ordered Mo<sub>0.5</sub>W<sub>0.5</sub>Pt<sub>4</sub> (P4/m)
functional: DFT-HSE06
energy of formation: -0.32 eV per atom

MgHg3SSe2Te (Cm), +1.2% biaxial strain in the (100) plane
functional: SevenNet-l3i5+D3(BJ) (machine-learned potential)
energy relative to the unstrained cell: 1.745 meV/atom
mean in-plane stress, positive in tension: 0.798 GPa

Si<sub>3</sub>C (P-3m1)
functional: DFT (LDA)
volume: 14.3 Å³ per atom

Ti<sub>2</sub>BTe (R-3m)
functional: DFT (LDA)
volume: 15.4 Å³ per atom

cubic rubidium sulfide
functional: DFT-r2SCAN
volume: 39.2 Å³ per atom
measured: volume = 37.31 Å³/atom (diffraction)

In4PAsSb2 (Pmm2)
functional: DFT-r2SCAN
longest distance from As to its first shell of neighbours: 2.672 Å

Nb<sub>2</sub>InC (niobium indium carbide) (R3m)
functional: BEEF-vdW
energy of formation: -0.44 eV per atom

SnFBr (P2<sub>1</sub>/m)
functional: rVV10
volume: 26.1 Å³ per atom

Cu<sub>2</sub>CdSnSeTe<sub>3</sub> (Cm)
functional: r2SCAN+SOC
energy of formation: -0.30 eV per atom

TaV3Ge2C2 (P3m1)
functional: DFT-PBEsol
lowest optical phonon at the zone centre (negative if imaginary): 97.38 cm⁻¹
resistivity from phonons at 300 K (in the basal plane): 21.26 μΩ cm
resistivity from phonons at 300 K (along c): 39.80 μΩ cm
electron-phonon coupling constant λ: 0.417
electrons' mean free path at 300 K: 5.190 nm

Sc<sub>3</sub>Pd<sub>2</sub>Au (P4/mmm)
functional: DFT-r2SCAN
volume: 18.4 Å³ per atom

Si<sub>7</sub>C (I-42m), under 5 GPa pressure
functional: DFT-r2SCAN
change in volume: -3.857 %

AgGePSe (R3m)
functional: revTPSS
remark: doubtful: it includes the strain energy of another functional's geometry
energy of formation: 0.05 eV per atom

Ag2ZnSnSTe3 (Cm)
functional: r2SCAN+SOC
calculated band gap: 0.00 eV

W<sub>5</sub>Ti<sub>3</sub> (Pm)
functional: DFT-PBEsol
lowest optical phonon at the zone centre (negative if imaginary): 78.26 cm⁻¹
electron-phonon coupling constant λ: 0.659
electrons' mean free path at 300 K: 1.703 nm

ordered Hf<sub>0.5</sub>Zr<sub>0.5</sub>O<sub>2</sub> (I-4m2), under 7.5 GPa pressure
functional: DD-r2SCANH
calculated smallest direct gap: 7.026 eV

Y3Co2Ga (P4/mmm), -2.25% biaxial strain in the (001) plane, other dimensions held
functional: DFT-r2SCAN
remark: doubtful
energy relative to the unstrained cell: 11.88 meV/atom

LaHBrI (R3m)
functional: PET-MAD-S 1.6+D3(BJ) (machine-learned potential)
bulk modulus: 22 GPa

Sc<sub>2</sub>Se (P4/nmm), lattice fixed to that of Sc<sub>2</sub>S
functional: HSE03
remark: without LO-TO splitting
top optical phonon: 278 cm⁻¹

PbCdSn2Sb4 (I-4), -0.8% biaxial strain in the (001) plane
functional: PET-OMat-S (machine-learned potential)
volume: 39.0 Å³ per atom

Ba<sub>3</sub>Tl<sub>2</sub>O<sub>5</sub>Se (P4/mmm)
functional: DFT-PBEsol
remark: without LO-TO splitting
top optical phonon: 571 cm⁻¹

TlIn<sub>3</sub>H<sub>4</sub>O<sub>4</sub> (P1)
functional: r2SCAN+D3(BJ)
hole mass (harmonic mean over directions): 3.104 m_e

Ba2YTaO6 (C2/m)
functional: DFT-HSE06
mean distance from the Y site to its 6 nearest neighbours: 2.238 Å

In<sub>4</sub>Bi (P-3m1)
functional: MACE-MPA-0 (machine-learned potential)
lowest optical phonon at the zone centre (negative if imaginary): 12.61 cm⁻¹

ordered Cd<sub>0.5</sub>Hg<sub>0.25</sub>Mg<sub>0.25</sub>Se (Pmm2), lattice fixed to that of Cd<sub>2</sub>HgMgS<sub>4</sub>
functional: evGW0@r2SCAN
calculated band gap: 1.84 eV

LaBiRuAlO<sub>6</sub> (R3)
functional: MACE-MPA-0 (machine-learned potential)
remark: without LO-TO splitting
top optical phonon: 581 cm⁻¹

rhombohedral ScCuO<sub>2</sub>, under biaxial strain of +0.5% in the (11-20) plane
functional: r2SCAN0
volume: 12.7 Å³ per atom
measured: unstrained ScCuO2 (R-3m): volume = 12.75 Å³/atom (diffraction)

AsP<sub>3</sub> (R3)
functional: DFT (LDA)
volume: 19.0 Å³ per atom

NbNi<sub>2</sub> (Immm)
functional: DFT-HSE06
calculated band gap: 0.00 eV

ordered Sn<sub>0.25</sub>Ge<sub>0.5</sub>Si<sub>0.25</sub>O<sub>2</sub> (P2/m)
functional: MACE-MPA-0 (machine-learned potential)
shear modulus (Hill average): 124.4 GPa
Young's modulus (Hill average): 312.1 GPa
Poisson's ratio (Hill average): 0.255
longitudinal speed of sound in a polycrystal: 8.059 km/s
transverse speed of sound in a polycrystal: 4.623 km/s
elastic Debye temperature: 710.0 K

ordered AgIn<sub>0.5</sub>Ga<sub>0.5</sub>Te<sub>2</sub> (I-4), under 2 GPa pressure
functional: DFT-r2SCAN
remark: without LO-TO splitting
top optical phonon: 207 cm⁻¹

TaS<sub>2</sub>H (R3m)
functional: rev-vdW-DF2
remark: without LO-TO splitting
top optical phonon: 1473 cm⁻¹